DFT results

| formula | space group | system | expt. | theory | volume [Å³ per atom] |
|---|---|---|---|---|---|
| RbTe<sub>9</sub> | C2 | nonmagnetic calculation | - | r2SCAN+rVV10 | 39.1 |
| KTlSe2 | I-42d | - | - | r²SCAN | 34.1 |
| ZrSi2 | Cmcm | - | volume = 16.79 Å³/atom (diffraction) | r2SCAN+rVV10 | 16.6 |
| LiNiZrN<sub>2</sub> | P3m1 | nonmagnetic calculation | - | r²SCAN | 10.6 |
| Be | Im-3m | - | Be (P63/mmc): volume = 8.11 Å³/atom (diffraction) | r²SCAN | 7.8 |
| Li<sub>4</sub>CaAs<sub>2</sub> | P6<sub>3</sub>/mmc | - | - | r²SCAN | 18.0 |
| UIr<sub>3</sub>B<sub>2</sub> | P6/mmm | - | volume = 13.24 Å³/atom (diffraction) | r2SCAN+rVV10 | 13.4 |
| LaSeCl | Pnma | - | - | r2SCAN+rVV10 | 27.2 |